Computed values

## chondrodite (Mg₅Si₂O₈F₂)
r2SCAN results
static k value: 7

## InI₂ in Pnna, no. 52
r2SCAN and r2SCAN+rVV10 results
static k value: 14

## TaS₃ in P2₁/m, no. 11
r2SCAN and r2SCAN+rVV10 results
static k value: 21

## Rb₂SiAs₂ in Ibam, no. 72
r2SCAN and r2SCAN+rVV10 results
static k value: 9

## BaTm₂S₄ in Pnma, no. 62
r2SCAN and r2SCAN+rVV10 results
static k value: 14

## Cs₂In₂(Te₄O₁₀)(TeO₃)₂ in P1̄, no. 2
r2SCAN results
static k value: 9

## delafossite CuRhO₂
r2SCAN results
static k value: 11

## WO₂(SeO₃) in Cc, no. 9
r2SCAN results
static k value: 30

## Ba₂GeSi₃O₁₀ in P2₁, no. 4
r2SCAN results
static k value: 8

## BaSnGe3O9 in P-6c2
r2SCAN results
static k value: 9
measured: static permittivity = 8.53 (powder, microwave measurement at 14.41 GHz)

## anorthite (CaAl₂Si₂O₈) in P1̄, no. 2
r2SCAN results
static k value: 7
measured: static permittivity = 7.4 (ceramic, at microwave frequency)

## BaSeO₃ in Pnma, no. 62
r2SCAN results
static k value: 9

## SmCrS₃ in Pnma, no. 62
r2SCAN and PBEsol+U results
static k value: 22

## FeIn₂O₄ in I4₁/amd, no. 141
r2SCAN+U and PBEsol+U results
static k value: 15

## half-Heusler ErAuSn
r2SCAN results
static k value: 20

## Cu2ZnO4 in I41/amd
r2SCAN results
static k value: 11

## C₉H₁₁MnN₉O₂ in C2/c, no. 15
r2SCAN+rVV10 and HSE06 results
static k value: 4

## AgMg₂GaSe₄ in I4̄2m, no. 121
r2SCAN and r2SCAN+rVV10 results
static k value: 8

## SrZnSb in C2/m
r2SCAN and r2SCAN+rVV10 results
static k value: 19

## MgAl₂Si₆O₁₆ in P1, no. 1
r2SCAN results
static k value: 5

## Pb₂ZrTiO₆ in R3m, no. 160
r2SCAN results
remark: has imaginary modes
static k value: 124
measured: PbZr0.5Ti0.5O3 (alloy): static permittivity = 1800

## ZrV₂Se₄ in Cm, no. 8
r2SCAN and PBEsol+U results
static k value: 19

## perovskite RbCoF₃
r2SCAN+U and HSE06 results
static k value: 6
measured: static permittivity = 6.32 (infrared reflectivity fit)

## BiGa₂Al(BO₃)₄ in C2, no. 5
r2SCAN results
static k value: 13